First-principles data

HSE06 hybrid DFT predicts that Sc2S3 [C2/c] has a calculated maximum bandgap in the neighbourhood of the Fermi energy of 1.946 eV and a calculated E_LUMO − E_HOMO of 1.946 eV. When Sc2S3 (Fddd) is measured, the band gap is 2.8 eV.

rVV10 predicts that Te substituting for Zr in ZrS3 [P21/m] (1 in 8) has a calculated maximum bandgap in the neighbourhood of the Fermi energy of 1.130 eV and a calculated E_LUMO − E_HOMO of 1.130 eV. Experiment gives undoped ZrS3 (P21/m) a band gap of 2.0 eV (roughly, at an unstated temperature).

HSE06 hybrid DFT gives a neutral Sb-on-Al antisite (next to 4 P) in In3Al2P3Sb2 [Cm] (30-atom cell) a calculated maximum bandgap in the neighbourhood of the Fermi energy of 0.272 eV and a calculated E_LUMO − E_HOMO of 0.272 eV.

DFT-LDA predicts that AuRhO2 [P63/mmc] has a calculated maximum bandgap in the neighbourhood of the Fermi energy of 0.338 eV and a calculated E_LUMO − E_HOMO of 0.338 eV.